First-principles data

| formula | space group | case | measured | method | remark | result |
|---|---|---|---|---|---|---|
| monoclinic GeSi3O8 | C2 | tin substitutional on silicon (SnSi) (site 2 of 2), 1 of 6 replaced | - | PBE0 | - | calculated maximum gap around the Fermi energy 6.561 eV; calculated energy of the lowest unoccupied state relative to the highest occupied state 6.561 eV |
| cubic NbFeSb | F-43m | titanium substitutional on niobium (TiNb), 1 of 8 replaced | undoped NbFeSb (F-43m): band gap 0.51 eV (at an unstated temperature, from high-temperature transport measurements) | DFT (PBE) | - | calculated maximum gap around the Fermi energy 0.484 eV; calculated energy of the lowest unoccupied state relative to the highest occupied state 0.000 eV |
| wurtzite MgTe | - | neutral magnesium vacancy (VMg), 36 atoms/cell | undoped MgTe (β, wurtzite, P63mc): band gap 3.49 eV (direct) | hybrid DFT (HSE06) | - | calculated maximum gap around the Fermi energy 2.491 eV; calculated energy of the lowest unoccupied state relative to the highest occupied state 0.109 eV; net spin magnetic moment per cell 2 Bohr magnetons; largest single-site spin moment (m_max) 0.298 Bohr magnetons |
| matlockite-type BaFI | P4/nmm | - | - | revPBE | - | calculated maximum gap around the Fermi energy 4.553 eV; calculated energy of the lowest unoccupied state relative to the highest occupied state 4.553 eV |
| rhombohedral Zn2SeTe | R3m | - | ZnSe0.5Te0.5 (alloy, F-43m): band gap 2.3 eV | DFT (r2SCAN) | - | calculated maximum gap around the Fermi energy 1.038 eV; calculated energy of the lowest unoccupied state relative to the highest occupied state 1.038 eV |
| orthorhombic HfZr3O8 | Pmm2 | - | - | RPBE | - | calculated maximum gap around the Fermi energy 4.173 eV; calculated energy of the lowest unoccupied state relative to the highest occupied state 4.173 eV |
| matlockite (PbFCl) | P4/nmm | under -1.5% of biaxial strain in the (001) plane | unstrained PbFCl (P4/nmm): optical gap 4.59 eV (single crystal, transmission edge) | DFT (PBE) | - | calculated maximum gap around the Fermi energy 3.433 eV; calculated energy of the lowest unoccupied state relative to the highest occupied state 3.433 eV |
| tetragonal potassium acid fluoride | - | substitutional rubidium on the potassium site, substituted fraction x = 1/8 | - | r2SCANh | - | calculated maximum gap around the Fermi energy 9.015 eV; calculated energy of the lowest unoccupied state relative to the highest occupied state 9.015 eV |
| monoclinic Ag2Nb2N3F3 | C2 | - | - | r2SCANh | - | calculated maximum gap around the Fermi energy 2.122 eV; calculated energy of the lowest unoccupied state relative to the highest occupied state 2.122 eV |
| Zn3Al2SnO8 | Cm | - | - | PBE0@PBE | - | calculated maximum gap around the Fermi energy 4.429 eV; calculated energy of the lowest unoccupied state relative to the highest occupied state 4.429 eV |
| monoclinic GeSi2N4 | Cc | chromium substitutional on germanium (CrGe), 1 of 4 replaced | - | HSEsol | - | calculated maximum gap around the Fermi energy 2.504 eV; calculated energy of the lowest unoccupied state relative to the highest occupied state 2.504 eV; net spin magnetic moment per cell 2 Bohr magnetons; largest single-site spin moment (m_max) 1.908 Bohr magnetons |
| InGaS2 | P-3m1 | neutral Ga-on-In antisite, under +0.75% of biaxial strain in the (0001) plane, 32-atom cell | - | HSE06@PBE | - | calculated maximum gap around the Fermi energy 1.677 eV; calculated energy of the lowest unoccupied state relative to the highest occupied state 1.677 eV |
| wurtzite BeTe | - | neutral beryllium self-interstitial (Be_{i}), 48 atoms/cell | undoped BeTe (F-43m): band gap 2.8 eV (indirect) | hybrid DFT (HSE06) | doubtful | calculated maximum gap around the Fermi energy 1.276 eV |
| SbAsO4 | - | N substituting for O (site 3 of 3) in a sheet, 1 in 16 | - | HSE06@PBE | doubtful | calculated maximum gap around the Fermi energy 2.598 eV |
| monoclinic MgZnO2 | C2/m | neutral zinc vacancy (VZn), 48 atoms/cell | Mg0.5Zn0.5O (alloy): band gap 4.5 eV (film) | PBE+rVV10L | doubtful: the moment doesn't fit the electron count, so bands are partly filled on this k-mesh | calculated maximum gap around the Fermi energy 2.471 eV; calculated energy of the lowest unoccupied state relative to the highest occupied state 0.000 eV |
| trigonal HfSeS | P-3m1 | tin substitutional on hafnium (SnHf) (next to 6 Se), 1 of 12 replaced | - | PBE0 | - | calculated maximum gap around the Fermi energy 1.322 eV; calculated energy of the lowest unoccupied state relative to the highest occupied state 1.322 eV |
| triclinic Ga2Se2S | P1 | neutral sulfur-on-selenium antisite defect (SSe) (site 3 of 4), 30 atoms/cell | - | GLLB-SC | - | calculated maximum gap around the Fermi energy 2.226 eV; calculated energy of the lowest unoccupied state relative to the highest occupied state 2.226 eV |
| tetragonal Ba2ZrSnO6 | P4/mmm | neutral oxygen vacancy (VO) (next to 2 Zr), 30 atoms/cell | undoped BaZr0.5Sn0.5O3 (alloy, Pm-3m): band gap 4.2 eV (UV-vis diffuse reflectance at room temperature) | DFT (PBEsol) | - | calculated maximum gap around the Fermi energy 2.583 eV; calculated energy of the lowest unoccupied state relative to the highest occupied state 0.000 eV |
| orthorhombic Pb2ZrTiO6 | Amm2 | nitrogen substitutional on oxygen (NO) (next to 2 Zr), x_N = 16.7% | - | PW91 | - | calculated maximum gap around the Fermi energy 1.662 eV; calculated energy of the lowest unoccupied state relative to the highest occupied state 0.000 eV |
| rhombohedral LaAlO3 | R-3c | - | band gap 5.6 eV (perovskite) | PBEsol+D3(BJ) | - | calculated maximum gap around the Fermi energy 3.939 eV; calculated energy of the lowest unoccupied state relative to the highest occupied state 3.939 eV |
| trigonal Sn3GeS4Se4 | P-3m1 | neutral krypton interstitial (Kr_{i}), 36 atoms/cell | - | r2SCAN+D3(BJ) | - | calculated maximum gap around the Fermi energy 0.620 eV; calculated energy of the lowest unoccupied state relative to the highest occupied state 0.620 eV |
| α-AgGaO2 | R-3m | - | band gap 2.38 eV (α, delafossite) | HSE06@PBE | - | calculated maximum gap around the Fermi energy 1.909 eV; calculated energy of the lowest unoccupied state relative to the highest occupied state 1.909 eV |
| alpha-BiFeO3 | - | neutral bismuth-on-iron antisite defect (BiFe), 30 atoms/cell | - | DFT (PBE) | - | calculated maximum gap around the Fermi energy 0.488 eV; calculated energy of the lowest unoccupied state relative to the highest occupied state 0.488 eV |
| monoclinic LaY2LuO6 | Pm | neutral oxygen vacancy (VO) (next to 2 La and 2 Y), 30 atoms/cell | - | r2SCAN+rVV10 | - | calculated maximum gap around the Fermi energy 3.113 eV; calculated energy of the lowest unoccupied state relative to the highest occupied state 0.920 eV |